Simulation summary

HSE12s run on Cr6PdPtN2 (space group Fm-3m), +2.25% shear strain between [001] and [110] finished: calculated E_g = 0.0 eV
SCAN+rVV10 run on BiPb₂Au₂Sb (space group P-4m2) finished: calculated E_g = 0.0 eV
HSE06 run on TaMo₂TiSi₄ (space group Pmm2) finished: calculated E_g = 0.0 eV
GW (G0W0@r²SCAN) run on 27R-SiC, +1.5% [1-100] uniaxial strain finished: calculated E_g = 2.7 eV [experiment: unstrained SiC (phase not stated): band gap = 3.26 eV]
HSE06 run on Zn₂Au₂CaSr (space group C2/m) finished: calculated E_g = 0.0 eV
HSE06 run on Mn₂Ni₃Co (space group P3m1) finished: calculated E_g = 0.0 eV
revPBE0+SOC run on Ba6HfO8 (space group Fm-3m) finished: calculated E_g = 4.7 eV
HSE06 run on Pd₂CaSiAs (space group Fmm2) finished: calculated E_g = 0.0 eV
revTPSS run on AlGa₂N₃ (space group Cmc2₁) finished: calculated E_g = 2.6 eV [experiment: AlGa2N3 (alloy, P63mc): band gap = 4.09 eV (film, photoluminescence peak)]
HSE06 run on ZnLiAsO₄ (space group I-4), same cell size and shape as LiZnPO₄ finished: calculated E_g = 5.4 eV
HSE06 run on T-NbYO₄, -1.5% [001] uniaxial strain finished: calculated E_g = 5.4 eV [experiment: unstrained NbYO4 (C2/c): band gap = 4.1 eV (powder, absorption edge and luminescence excitation)]
rev-vdW-DF2 run on Pd₃TiSc₂ (space group Cmmm) finished: calculated E_g = 0.0 eV
r²SCAN+rVV10 run on YSc2GaO (space group P4/mmm) finished: calculated E_g = 0.0 eV
optB88-vdW run on Y3Sc2GaN6 (space group P4/mmm) finished: calculated E_g = 0.3 eV
AK13 run on Pb₄CdS₅ (space group Immm) finished: calculated E_g = 1.5 eV
HSE06 run on Rh3Sn (space group I4/mmm), -3% biaxial strain in the (100) plane finished: calculated E_g = 0.0 eV